Computed values

RuPdCo (space group No. 156) was studied in DFT (PBEsol), where its net magnetic moment μ equals 0.64 μB per atom.

Ag₂FeSnS₄ (space group No. 42) (ε_biax = -2% in the (001) plane) was studied in HSEsol, where its net magnetic moment μ equals 0.00 μB per atom.

cubic KMnCl₃ (ε_biax = -2% in the (111) plane) was studied in r2SCAN meta-GGA, where its net magnetic moment μ equals 0.00 μB per atom.

Within HSE06 hybrid DFT, full-Heusler FeCo₂Ga is found to have a net magnetic moment μ of 1.38 μB per atom. Experimentally, FeCo2Ga (Fm-3m) has a saturation moment per atom of 1.292 μB.

Within r²SCAN+rVV10, FePt3 (space group R-3m) (on the lattice of MoPt3) is found to have a net magnetic moment μ of 1.02 μB per atom. Experimentally, unstrained Fe0.25Pt0.75 (alloy, Fm-3m) has a saturation moment per atom of 0.94 μB (4.2 K, magnetization).

MoCu₃ (space group No. 223) was studied in optB88-vdW, where its net magnetic moment μ equals 0.66 μB per atom.

Within DFT-LDA, Co2Ni2IrAl5 (space group P2/m) is found to have a net magnetic moment μ of 0.00 μB per atom.

Within DFT (PBEsol), CaMnSb₂ (space group No. 129) (ε_biax = -1.5% in the (001) plane) is found to have a net magnetic moment μ of 0.00 μB per atom.

Within MVS, VPd3 (space group P63/mmc) is found to have a net magnetic moment μ of 0.32 μB per atom.

Within r²SCAN+rVV10, MnSnS4 (space group P2/m) (spins alternating (100) planes) is found to have a net magnetic moment μ of 0.00 μB per atom.

Within DFT (PBEsol), Co2Ag3Cu3 (space group Amm2) is found to have a net magnetic moment μ of 0.39 μB per atom.

RhFeNi₂O₆ (space group No. 146) (ordered R3 structure with 50% unlike-atom pairs) was studied in HSE06 hybrid DFT (remark: doubtful), where its net magnetic moment μ equals 0.70 μB per atom.

Within r²SCAN+rVV10+SOC, C₁₀H₂₂MnN₄O₁₆P₄ (space group No. 2) is found to have a net magnetic moment μ of 0.09 μB per atom.

Mn2Pd3Au3 (space group Pmmm) was studied in vdW-DF-cx, where its net magnetic moment μ equals 1.15 μB per atom.

V6NiGe (space group Pm-3) was studied in DFT (PBEsol), where its net magnetic moment μ equals 0.21 μB per atom.

Within MS-B86bl, W4Fe5Ge (space group P4/mmm) is found to have a net magnetic moment μ of 0.80 μB per atom.

Within DFT (PBEsol), Sr4CrFeO6 (space group C2/m) (+1.6% uniaxial strain along [001]) is found to have a net magnetic moment μ of 0.09 μB per atom.

Fe₂Pt₃Ni₂ (space group No. 160) was studied in DFT (PBEsol), where its net magnetic moment μ equals 1.10 μB per atom.

LaCrO4 (space group I41/a) (spins ferromagnetic) was studied in PBEsol+SOC, where its net magnetic moment μ equals 0.17 μB per atom.

Within DFT (PBEsol), Co2Fe2PtNi3 (space group I4mm) is found to have a net magnetic moment μ of 1.41 μB per atom.

Co₃Ni₃Sn₂ (space group No. 6) was studied in HISS, where its net magnetic moment μ equals 0.71 μB per atom.

Within r2SCAN meta-GGA, Mn₃Fe₂Co₂ (space group No. 69) is found to have a net magnetic moment μ of 2.88 μB per atom.

Fe₅GaPb₂ (space group No. 139) was studied in PBEsol+SOC, where its net magnetic moment μ equals 1.48 μB per atom.

BaSrCrNbO₆ (space group No. 216) (AFM stacking of FM (111) layers) was studied in HSE06 hybrid DFT, where its net magnetic moment μ equals 0.00 μB per atom.